Calculated properties

* Al₄Ba [#139], pressurized to 1 GPa: PBEsol DOS within ~0.2 eV of E_F 0.269 states/eV per atom
* 1T-platinum ditelluride: optB88-vdW DOS within ~0.2 eV of E_F 0.415 states/eV per atom, mean Fermi velocity ⟨v_F⟩ 5.683 10⁵ m/s, free-carrier plasma energy averaged over all directions 4.496 eV, intraband plasma energy for polarisation parallel to the basal plane 4.666 eV, free-carrier plasma energy in the c direction 4.133 eV, direction-averaged ρλ 17.10 10⁻¹⁶ Ω m²; vs experiment: plasma energy 3.43 eV (in the basal plane, 10 K, Drude-Lorentz fit to infrared conductivity), plasma energy 3.43 eV (in the basal plane, at 10 K, from infrared reflectivity, on a single crystal)
* ordered W₀.₈₇₅Mo₀.₁₂₅ [#12], +1.6% [010] uniaxial strain, lateral dimensions fixed: PBE DOS within ~0.2 eV of E_F 0.484 states/eV per atom, E(ε) − E(0) 5.783 meV atom⁻¹, longitudinal stress in uniaxial tension (+) or compression (−) 7.338 GPa
* Zn₂La [#74], pressurized to 2 GPa: PBE DOS within ~0.2 eV of E_F 0.727 states/eV per atom
* PbSiBi2 [R3m]: PBEsol DOS within ~0.2 eV of E_F 0.418 states/eV per atom
* CuNiCo [#156]: PBEsol DOS within ~0.2 eV of E_F 1.115 states/eV per atom, mean Fermi velocity ⟨v_F⟩ 2.955 10⁵ m/s, degree of spin polarisation around E_F -68.55 %, highest spin moment of any atom 1.646 μ_B
* NiAs-type chromium(II) telluride, (112̄0) biaxial strain, ε_∥ = +2.4%, ε_⊥ = 0: PBE DOS within ~0.2 eV of E_F 0.653 states/eV per atom, degree of spin polarisation around E_F 36.78 %, highest spin moment of any atom 3.425 μ_B; vs experiment: unstrained CrTe (NiAs type, P63/mmc): ordered moment 2.45 μB (for Cr)
* RuWO₄ [#65], (001) in-plane biaxial strain of +1.2%: r2SCAN DOS within ~0.2 eV of E_F 0.401 states/eV per atom
* TiVGe2Si2 [C2]: PBEsol DOS within ~0.2 eV of E_F 0.363 states/eV per atom
* Pd₆FeMn [#225]: PBEsol DOS within ~0.2 eV of E_F 0.809 states/eV per atom, degree of spin polarisation around E_F -15.95 %, highest spin moment of any atom 3.682 μ_B
* MnCoNiGe [F-43m]: PBE DOS within ~0.2 eV of E_F 0.924 states/eV per atom, mean Fermi velocity ⟨v_F⟩ 2.895 10⁵ m/s, degree of spin polarisation around E_F -46.06 %, highest spin moment of any atom 3.309 μ_B
* nickel trialuminide (NiAl₃) [#166]: r2SCAN DOS within ~0.2 eV of E_F 0.292 states/eV per atom, mean Fermi velocity ⟨v_F⟩ 7.016 10⁵ m/s
* PtHfSe₄ [#12], (100) in-plane biaxial strain of +1.2%: PBE+D3(BJ) (remark: doubtful) DOS within ~0.2 eV of E_F 0.132 states/eV per atom
* CrTiP [#189], pressurized to 15 GPa: PBEsol DOS within ~0.2 eV of E_F 0.474 states/eV per atom
* SnCuAg₂ [#31], (100) in-plane biaxial strain of -1.6%: LDA DOS within ~0.2 eV of E_F 0.249 states/eV per atom
* CaRhO3 [Cmcm]: r2SCAN DOS within ~0.2 eV of E_F 0.272 states/eV per atom, degree of spin polarisation around E_F -99.09 %, highest spin moment of any atom 0.583 μ_B
* fct iron platinum, (001) in-plane biaxial strain of +0.8%: PBE DOS within ~0.2 eV of E_F 0.689 states/eV per atom, mean Fermi velocity ⟨v_F⟩ 4.763 10⁵ m/s, degree of spin polarisation around E_F -44.11 %, highest spin moment of any atom 2.957 μ_B, E(ε) − E(0) 1.812 meV atom⁻¹, mean biaxial stress (tension positive) 2.195 GPa; vs experiment: FePt (P4/mmm): ordered moment 2.8 μB (for Fe, by neutron diffraction, on a bulk sample)
* CoRhMoTa [#47], pressurized to 7.5 GPa: WC DOS within ~0.2 eV of E_F 0.855 states/eV per atom, mean Fermi velocity ⟨v_F⟩ 4.862 10⁵ m/s
* Pt₅Sr [#191]: PBE DOS within ~0.2 eV of E_F 0.623 states/eV per atom
* BaHf3O6 [P4/mmm]: PBEsol DOS within ~0.2 eV of E_F 0.528 states/eV per atom
* Ni₃VGeSi₃ [#6]: LDA DOS within ~0.2 eV of E_F 0.473 states/eV per atom
* Nb₂HfN₃ [#139], keeping the HfZr₂N₃ lattice: PBE DOS within ~0.2 eV of E_F 0.406 states/eV per atom, free-carrier plasma energy averaged over all directions 6.935 eV, intraband plasma energy for polarisation parallel to the basal plane 8.442 eV, free-carrier plasma energy in the c direction 1.329 eV, direction-averaged ρλ 8.503 10⁻¹⁶ Ω m², basal-plane ρλ 5.747 10⁻¹⁶ Ω m²
* Pb₄C₃Ge [#115], (001) in-plane biaxial strain of +2%: PBE DOS within ~0.2 eV of E_F 0.215 states/eV per atom
* HfZrTi2N4 [Pmmm], +1.6% biaxial strain in the (010) plane, other dimensions held: PBE DOS within ~0.2 eV of E_F 0.437 states/eV per atom, E(ε) − E(0) 10.39 meV atom⁻¹, mean biaxial stress (tension positive) 9.362 GPa